Calculations on GeSi4C5 in I-4m2 (at the lattice parameters of SnSi4C5) with LDA yield a calculated min. direct gap of 1.594 eV.

With PBE, we obtain for BaCaSb4 in Pm (+1.6% isotropic strain within the (001) plane) a strain energy per atom of 2.706 meV per atom and a mean in-plane stress σ_∥ (positive = tensile) of 0.811 GPa.

Calculations on SrLaCuO4 in Cmcm with PBEsol yield a formation energy per atom of -2.35 eV/atom.

With GFN1-xTB (tight binding), we obtain for CGeSi4 in Imm2 (ε_[100] = -1.5%, uniaxial) a density of states within about 0.2 eV of the Fermi energy of 0.048 states/eV per atom, a strain energy per atom of 2.135 meV per atom and a uniaxial stress (+ tensile, − compressive) of -2.440 GPa.

With PBE, we obtain for YSc3Al2N6 in P3m1 (P3m1 ordering, 25% unlike pairs) an energy per atom referenced to the P3m1-ordered phase with 17% unlike pairs of 1.416 meV per atom.

Calculations on rutile-type iridium dioxide (+2% axial strain along [001] at fixed cross-section) with PBEsol yield a density of states within about 0.2 eV of the Fermi energy of 0.481 states/eV per atom, a strain energy per atom of 8.565 meV per atom and a uniaxial stress (+ tensile, − compressive) of 12.86 GPa.

Calculations on nickel(II) tungstate (NiWO4) in P2/c (-1% isotropic strain within the (100) plane) with PET-OMat-S (machine-learned potential) yield a volume per atom of 11.1 A^3/atom. Experiment gives unstrained NiWO4 (P2/c) a volume of 10.65 Å³/atom (diffraction).

Calculations on PtCuAl in P3m1 (at the lattice parameters of CoCuAl) with PBEsol yield a mean nearest-neighbor separation of 2.447 angstrom and a Pt-site bond length averaged over the 12 nearest neighbours of 2.595 angstrom.

Calculations on Pb2BiNbO6 in Amm2 (at the lattice parameters of Ba2BiNbO6) with PBEsol yield a hole effective mass (harmonic mean over directions) of 0.566 m₀.

With LDA, we obtain for ScVSe2Te2 in P-6m2 (-1% isotropic strain within the (0001) plane) a density of states within about 0.2 eV of the Fermi energy of 0.583 states/eV per atom, an electron spin polarization in an energy window around E_F of -27.48 % and a maximum local spin moment of 0.908 μB.

Calculations on NiIn2 in Fm-3m with PBEsol yield an elastic constant C44 of 37.01 GPa, a Poisson's ratio (Voigt–Reuss–Hill average) of 0.311, a polycrystalline longitudinal elastic wave velocity v_l of 4.200 km s⁻¹, a v_t (polycrystal) of 2.198 km s⁻¹ and a Θ_D (elastic) of 273.4 K.

Calculations on LaFe2Si2 in I4/mmm with r²SCAN yield a density of states within about 0.2 eV of the Fermi energy of 0.634 states/eV per atom.

Calculations on cinnabar HgTe in P3121 (at 3 GPa) with PBEsol yield a relative volume change of -7.879 %.

With PBEsol, we obtain for MgNiO2 in R-3m a maximum local spin moment of 1.511 μB.

With PBE+D3, we obtain for Au3Ag3Ga2 in P-6m2 a density of states within about 0.2 eV of the Fermi energy of 0.349 states/eV per atom.

With r²SCAN, we obtain for CuGaSi in P4/nmm (-1.5% isotropic strain within the (001) plane) a calculated E_g of 0.00 eV.

With PBE, we obtain for LuSc2CoSi3 in C2/m a volume per atom of 17.3 A^3/atom.

Calculations on W3MoS3Se5 in Cm ((100) plane strained biaxially by +1.6%, remaining dimensions unchanged) with PBE+D3(BJ) yield a mean nearest-neighbor separation of 2.471 angstrom, a shortest S–neighbor distance in the first coordination shell of 2.418 angstrom and a longest S bond length in the first coordination shell of 2.430 angstrom.

With PET-OMat-S (machine-learned potential), we obtain for Fe3CoB4 in Pm (-1.5% biaxial strain in the (001) plane) a volume per atom of 7.8 A^3/atom.

With PBEsol, we obtain for TiMoN2 in Pmm2 (+2% biaxial strain in the (100) plane) a longest N bond length in the first coordination shell of 2.173 angstrom and a strain along the (100) plane normal of -0.648 %.

Calculations on Ba2ZrTiO6 in P4mm (P = 6 GPa) with B3LYP yield a calculated E_g of 4.32 eV. As measured, Ba2ZrTiO6 (alloy, Pm-3m) at ambient pressure has a band gap of 3.3 eV (diffuse reflectance).

Calculations on zinc-blende InP in F-43m (+0.8% uniaxial strain along [001]) with Vashishta (force field) yield a volume per atom of 25.3 A^3/atom. In experiments on unstrained InP (F-43m), the volume is 25.41 Å³/atom (diffraction).

Calculations on fluorite-type CoSi2 in Fm-3m with PBEsol yield a density of states within about 0.2 eV of the Fermi energy of 0.343 states/eV per atom, a mean Fermi speed of 7.461 10⁵ m/s, a shear modulus (VRH average) of 72.98 GPa, a Young's modulus (Voigt–Reuss–Hill average) of 193.9 GPa, an elastic constant C11 of 258.3 GPa and an elastic constant C12 of 154.2 GPa. Measurements on it find a Young's modulus of 160 GPa, a C11 of 225 GPa (single crystal, 298 K, ultrasonic) and a C12 of 138 GPa (single crystal, 298 K, ultrasonic).

With PBEsol, we obtain for InBN2 in P3m1 (remark: without LO-TO splitting) a highest optical phonon frequency at Γ of 1136 cm-1.